* LiNbS$_{2}$ in P$\bar{6}$m2, hexagonal: r2SCANh+SOC cell volume per atom 16.2 Å^3/atom [measured: LiNbS2 (P63/mmc): volume = 15.49 Å³/atom (diffraction)]
* Li$_{2}$Si$_{3}$O$_{7}$ in Pbcm, orthorhombic: r2SCAN+rVV10 cell volume per atom 11.8 Å^3/atom [measured: volume = 11.95 Å³/atom (298 K, diffraction)]
* NiPd$_{2}$Fe in P4/mmm, tetragonal: DFT (PBEsol) cell volume per atom 12.9 Å^3/atom
* RuCo$_{2}$Ni$_{2}$Si$_{10}$ in R3m, rhombohedral, -3.6% biaxial strain parallel to (0001): DFT (PBEsol) cell volume per atom 12.6 Å^3/atom
* NbRuCoPt in Pmmm, orthorhombic: DFT (PBEsol) cell volume per atom 13.7 Å^3/atom
* WAlO$_{4}$ in Immm, orthorhombic: PET-MAD-S 1.6 (machine-learned potential) cell volume per atom 10.1 Å^3/atom [measured: WAlO4 (C2/m): volume = 9.78 Å³/atom (diffraction)]
* Sr$_{2}$BiSbO$_{2}$Te$_{3}$ in Cm, monoclinic: SevenNet-l3i5 (machine-learned potential) cell volume per atom 28.7 Å^3/atom
* LiBeP in P6$_{3}$/mmc, hexagonal: optPBE-vdW cell volume per atom 14.2 Å^3/atom [measured: LiBeP (P4/nmm): volume = 13.15 Å³/atom (diffraction)]
* TiMo in C2/m, monoclinic: optPBE-vdW cell volume per atom 16.1 Å^3/atom
* Mn$_{3}$P in Cmcm, orthorhombic: DFT (PBEsol) cell volume per atom 11.0 Å^3/atom [measured: Mn3P (I-4): volume = 12.13 Å³/atom (diffraction)]
* Hg$_{3}$SSe$_{2}$ in P3m1, trigonal, uniaxial [0001] strain of -2%: DFT (PBEsol) cell volume per atom 27.6 Å^3/atom
* BaSn$_{2}$O$_{3}$ in C2/c, monoclinic, at p = 2 GPa: MACE-MPA-0 (machine-learned potential) cell volume per atom 21.0 Å^3/atom
* BaMgAg2Al in F222, I-4m2 order: r2SCAN meta-GGA cell volume per atom 25.0 Å^3/atom
* Cd$_{2}$Zn$_{3}$Ga$_{3}$ in R32, rhombohedral, +2% biaxial strain parallel to (0001): HSE06 hybrid DFT cell volume per atom 18.8 Å^3/atom
* CrV$_{2}$WN$_{4}$ in P$\bar{6}$m2, hexagonal, P$\bar{6}$m2 ordered phase, 9% dissimilar pairs: r2SCAN meta-GGA cell volume per atom 8.9 Å^3/atom
* MnAg2Sn in Fm-3m: DFT (PBEsol) cell volume per atom 17.7 Å^3/atom
* BaAu$_{3}$Ga in I4mm, tetragonal: DFT (PBEsol) cell volume per atom 22.7 Å^3/atom
* Ca$_{3}$PdGa$_{3}$Ge$_{2}$ in P$\bar{6}$2m, hexagonal, +1% biaxial strain parallel to (0001): PET-OMAD-S (machine-learned potential) cell volume per atom 20.1 Å^3/atom
* ordered Hg$_{0.5}$Zn$_{0.5}$Se in Cm, monoclinic, uniaxial [11$\bar{2}$0] strain of +0.75%: r2SCAN meta-GGA cell volume per atom 26.1 Å^3/atom
* TiSnPtS6 in R3, +2% biaxial strain in the (0001) plane: r2SCAN+D3(BJ) cell volume per atom 21.1 Å^3/atom
* C$_{14}$H$_{10}$N$_{4}$O$_{4}$ in P$\bar{1}$, triclinic, at p = 1 GPa: rVV10 cell volume per atom 9.6 Å^3/atom [measured: C14H10N4O4 (P-1) at ambient pressure: volume = 10.53 Å³/atom (298 K, diffraction)]
* layered perovskite Ca$_{3}$Ti$_{2}$O$_{7}$: DFT (PBEsol) cell volume per atom 11.8 Å^3/atom
* MgLa$_{2}$Te$_{4}$ in R$\bar{3}$m, rhombohedral: optPBE-vdW cell volume per atom 36.8 Å^3/atom
* Hf$_{2}$AuAl in I4/mmm, tetragonal: MACE-MPA-0 (machine-learned potential) cell volume per atom 18.8 Å^3/atom